DFT results

[TASK] monoclinic BaAg₂SiSe₂Te₂ [C2, No. 5]: calculated band gap = 1.45 eV
[WC] cubic ZnO₂ [Fm-3m, No. 225]: calculated band gap = 0.00 eV [experiment: ZnO2 (Pa-3): band gap = 4.5 eV (nanostructure, optical measurement)]
[HISS] tetragonal Ti₄RhAg(110) surface [P4/mmm, No. 123], film 4.2 angstroms in thickness: calculated band gap = 0.00 eV
[LDA] hexagonal Mn₅Ir(10-10) surface [P-62m, No. 189], film 3.8 angstroms in thickness (remark: doubtful): calculated band gap = 0.00 eV
[HSE06] orthorhombic MnBiO₄ [Cmmm, No. 65]: calculated band gap = 0.00 eV
[HSE06] orthorhombic Ca₂LaIr(010) surface [Pnma, No. 62], film 14.4 angstroms in thickness: calculated band gap = 0.00 eV
[HISS] HgSnBi₂, thin (11-20)-oriented layer, approx. thickness: 9 Å, orientation: {110} (parent cubic basis), substitution: Zn for outermost Hg: calculated band gap = 0.00 eV
[HSE06] Hf2Au8Zn [Immm], (010) surface, 9.8 Å film: calculated band gap = 0.00 eV
[HSE06] hexagonal Sc₃FeIn₃Ge₂ [P-62m, No. 189]: calculated band gap = 0.00 eV
[HISS+SOC] monoclinic In₃BAs₂Sb₂(010) surface [Cm, No. 8], film 4.2 angstroms in thickness: calculated band gap = 1.93 eV
[HLE17] orthorhombic Ba₅Se₂S₂Te [Immm, No. 71]: calculated band gap = 2.78 eV
[PBEsol] tetragonal YScRhPt [P4mm, No. 99]: calculated band gap = 0.00 eV
[PBEsol] orthorhombic UB₂C [Pmma, No. 51]: calculated band gap = 0.00 eV [experiment: UB2C (β, rhombohedral, R-3m): band gap = 0 eV (a metal, no gap)]
[MS1] Hf2CN [P4/nmm], (100) surface, 9.7 Å film: calculated band gap = 0.00 eV
[PBEsol] Ce4Te3SeF4 [I4mm]: calculated band gap = 0.00 eV
[GAM] cubic Mn₃IrSi [P2₁3, No. 198]: calculated band gap = 0.00 eV
[PBEsol] tetragonal NbMo₄ [I4/m, No. 87]: calculated band gap = 0.00 eV
[r2SCAN] rhombohedral IrCu₃(11-20) surface [R-3m, No. 166], film 6.5 angstroms in thickness: calculated band gap = 0.00 eV
[optPBE-vdW] orthorhombic CdZn₄S₂Se₃(100) surface [Imm2, No. 44], film 7.9 angstroms in thickness: calculated band gap = 1.78 eV
[SCAN] KIBr2 [R-3m], (11-20) surface, 7.9 Å film: calculated band gap = 2.13 eV
[HSE06] tetragonal Cd₂Hg₂ZnSe₅(100) surface [I-4m2, No. 119], film 8.5 angstroms in thickness: calculated band gap = 1.64 eV
[HSE06] rhombohedral Hf₂ZrVN₄ [R3m, No. 160]: calculated band gap = 0.00 eV
[r2SCAN] hexagonal La₃Au₂Ag₃(10-10) surface [P-62m, No. 189], film 6.4 angstroms in thickness: calculated band gap = 0.00 eV
[HSE06] FePTe [P21/c], (001) surface, 13.7 Å film: calculated band gap = 0.00 eV